How well do first-principles methods describe stillwellite-type SrBPO5 (P3221)?

Density: calculated: r2SCAN 3.747 g/cm³; HSE06 3.728 g/cm³ | lab: 3.77 g/cm³ (trigonal, experimental density); 3.699 g/cm³ (trigonal, X-ray density)
Lattice constant c: calculated: HSE06 6.836 Å; r2SCAN 6.83 Å | lab: 6.816 Å (diffraction); 6.87 Å (trigonal)
Lattice constant a: calculated: r2SCAN 6.86 Å; HSE06 6.875 Å | lab: 6.849 Å (trigonal); 6.885 Å